Calculated properties

With DFT-PBEsol, we obtain for AlTaO4 (Cmc21) (remark: doubtful: it includes the strain energy of another functional's geometry) a formation energy per atom of -2.72 eV atom⁻¹. With DFT-PBE, we obtain for EuOs4Sb12 (Im-3, #204) (+2% uniaxial strain parallel to [111]) a maximum site-projected spin moment of 6.807 μB, a strain energy of 3.094 meV per atom and a longitudinal stress in uniaxial tension (+) or compression (−) of 2.058 GPa. With DFT-PBE, we obtain for InGaSbI (P3m1, #156) a computed band-gap energy of 0.00 eV. With DFT-PBE, we obtain for vacancy-ordered double perovskite rubidium hexabromoplatinate (remark: doubtful) a hole eff. mass (directional harmonic avg.) of 1.345 mₑ. Calculations on a free-standing 2D crystal of WMoS4 with DFT-r2SCAN yield a computed band-gap energy of 1.77 eV. With DFT (LDA), we obtain for P-gold(I) bromide a hole eff. mass (directional harmonic avg.) of 0.654 mₑ. Calculations on SiGe3N4O2 (P1, #1) (+0.8% uniaxial strain parallel to [010]) with DFT-PBE yield a lattice parameter a of 5.100 Å, a b lattice parameter of 5.519 Å, a lattice constant c of 5.473 Å, a density of 4.032 g/cm3, an average nearest-neighbour interatomic distance of 1.747 Å and a smallest first-neighbour distance of silicon of 1.642 Å. Calculations on Ga2AlAs3 (P3m1, #156) with DFT-PBE yield a min. optical phonon freq. at Γ (imag. as negative) of 56.51 cm⁻¹. Calculations on Ti3Zn5 (P4/mmm) with PET-OMat-S (machine-learned potential) yield a stiffness matrix element C44 of 84.90 GPa. With GFN1-xTB (tight binding), we obtain for wurtzite copper(I) chloride (P63mc, #186) ((0001) biaxial strain, ε = +1%) (remark: without LO-TO splitting) a highest Γ-point phonon frequency of 253 cm⁻¹. In experiments on unstrained CuCl (F-43m), the highest zone-centre phonon is 173 cm⁻¹ (single crystal, 80 K, Raman). With DFT-r2SCAN, we obtain for Si5Ge7 (C2, #5) a computed minimum direct band gap of 1.204 eV. Calculations on Mg2Mn2N (P4/mmm) with DFT-PBE yield a density of states N(E) averaged over approximately EF ± 0.4 eV of 0.651 states/eV per atom and a maximum site-projected spin moment of 3.723 μB. With GFN1-xTB (tight binding), we obtain for HfTi3O8 (Cmmm, #65) ((001) biaxial strain, ε = -1%) a computed minimum direct band gap of 1.445 eV. With DFT (LDA), we obtain for Ga2Al2AsSb3 (R3m, #160) a min. optical phonon freq. at Γ (imag. as negative) of 38.04 cm⁻¹. With GFN1-xTB (tight binding), we obtain for SnGe (P63mc, #186) a bulk modulus K of 65 GPa. Calculations on InGaAlP3 (Cm) (-0.8% biaxial strain in the (100) plane) with DFT-r2SCAN yield an average volume per atom of 21.7 A^3/atom. Calculations on Li2SnWO6 (R3, #146) with DFT-PBE yield an effective mass of electrons of 0.74 mₑ. With DFT-PBEsol, we obtain for SrIn2Ag (P4/mmm, #123) (-1.5% uniaxial strain parallel to [100]) a min. optical phonon freq. at Γ (imag. as negative) of 72.55 cm⁻¹. With DFT-PBE, we obtain for AuPSn2O6 (Pmm2, #25) a formation energy per atom of -0.97 eV atom⁻¹. With DFT (LDA), we obtain for Li2BiF5 (I4/m) an average nearest-neighbour interatomic distance of 1.908 Å. Calculations on zinc-blende HgSe (F-43m) (-1.2% biaxial strain in the (001) plane) with DFT-r2SCAN yield an average volume per atom of 29.5 A^3/atom. As measured, unstrained HgSe (F-43m) has a volume of 27.98 Å³/atom (diffraction). Calculations on Zr3TiN4 (Imma, #74) with DFT-r2SCAN yield an average volume per atom of 11.5 A^3/atom. Calculations on Si2CGe (P-6m2, #187) with GFN1-xTB (tight binding) yield an average volume per atom of 24.9 A^3/atom. Calculations on IrRh2Sn (I4/mmm, #139) with MS2 yield a density of states N(E) averaged over approximately EF ± 0.2 eV of 1.088 states/eV per atom and an average band velocity magnitude at EF of 2.349 10⁵ m/s. With vdW-DF2, we obtain for Mg2Zn3O5 (R3m, #160) an average volume per atom of 12.9 A^3/atom. With mBJ, we obtain for KGeI3 (R3m) (on the lattice of TlGeI3) an effective mass of electrons of 0.35 mₑ. Calculations on HfZrN2O (Cm, #8) ((010) biaxial strain, ε = +4.5%) with DFT (LDA) yield an effective mass of electrons of 2.43 mₑ. Calculations on GaAlNSb (Pmm2, #25) with DFT-PBE yield a formation energy per atom of -0.14 eV atom⁻¹. Calculations on trinickel aluminide (Fm-3m, #225) with DFT (LDA) (remark: doubtful) yield a density of states N(E) averaged over approximately EF ± 0.2 eV of 0.661 states/eV per atom. Calculations on Hf2ZrTiO8 (P-42m, #111) with DFT-PBEsol yield a computed minimum direct band gap of 3.323 eV. With AM05, we obtain for a free-standing 2D crystal of VSeTe (under an in-plane biaxial strain of -1%) an E_vac − EF of 5.08 eV. Calculations on Al4P2AsSb (Cm, #8) (+1.5% uniaxial strain parallel to [010]) with PBE+D3 yield a hole eff. mass (directional harmonic avg.) of 0.254 mₑ.